Calculations on ordered Zn0.25Cd0.75Se (I-42m) with CHGNet 0.3.0+D3(BJ) (machine-learned potential) yield a volume of 25.1 Å³ per atom. Calculations on ordered Mn3Al0.5Ga0.5C (Fm-3m) (spins ferromagnetic) with PBE yield a formation energy of -0.17 eV per atom. With GFN1-xTB (tight binding), we obtain for ordered GaP0.4As0.4Sb0.2 (R3m) (-3% biaxial strain in the (0001) plane) an energy relative to the unstrained cell of 18.70 meV/atom and a mean in-plane stress, positive in tension of -4.331 GPa. Calculations on Al2InGa3As6 (P31m) (+1.6% biaxial strain in the (0001) plane) with MACE-MPA-0 (machine-learned potential) yield an energy relative to the unstrained cell of 5.294 meV/atom and a mean in-plane stress, positive in tension of 2.091 GPa. Calculations on ordered Ta0.5Nb0.5S0.5Se1.5 (P3m1) (-1.5% biaxial strain in the (0001) plane) with LDA (remark: doubtful) yield a density of states within about 0.4 eV of the Fermi level of 0.677 states/eV per atom. Calculations on tantalum(V) nitride (Ta3N5) (Imm2) (-1.5% biaxial strain in the (001) plane) with PBEsol yield a volume of 11.1 Å³ per atom. In the lab, unstrained Ta3N5 (Cmcm) shows a volume of 12.82 Å³/atom (diffraction). Calculations on tin tetrachloride (SnCl4) (P2/c) (+1.6% biaxial strain in the (001) plane) with HSE06@PBE yield a theoretical band gap of 3.78 eV. With MACE-MPA-0+D3(BJ) (machine-learned potential), we obtain for ordered In0.875Ga0.125Te0.5Se0.5 (Pm) (+1% uniaxial strain along [100]) a volume of 32.1 Å³ per atom. Calculations on YCl3 (P63/m) with r2SCAN yield a mean electron effective mass of 1.26 electron masses. With MACE-MPA-0 (machine-learned potential), we obtain for LiSr4Mg (I422) (+1.5% biaxial strain in the (100) plane) a volume of 43.9 Å³ per atom. Calculations on In3NTe3 (P-62m) (on the lattice of Sc3NTe3) with r2SCAN yield a theoretical band gap of 0.00 eV. With rev-vdW-DF2, we obtain for Sr3HfZr2O9 (P4/mmm) (-1% uniaxial strain along [001]) a mean electron effective mass of 0.49 electron masses. Calculations on YSc2N3 (P-3m1) with r2SCAN yield a lowest optical phonon at the zone centre (negative if imaginary) of 148.6 cm⁻¹. Calculations on 2H-gallium phosphide (+3% biaxial strain in the (0001) plane) with PBE (remark: without LO-TO splitting) yield a highest zone-center phonon frequency of 345 cm⁻¹. Experimentally, unstrained GaP (zinc blende, F-43m) has a highest zone-centre phonon of 367.3 cm⁻¹ (300 K, Raman scattering). Calculations on ordered Sr0.5Ca0.5RuO3 (P4/mmm) with SevenNet-l3i5 (machine-learned potential) yield a formation energy of -1.69 eV per atom. With PET-OMat-S (machine-learned potential), we obtain for cuprite cuprous oxide (+2% uniaxial strain along [111]) an energy relative to the unstrained cell of -0.575 meV/atom and a uniaxial stress, positive in tension of -1.049 GPa.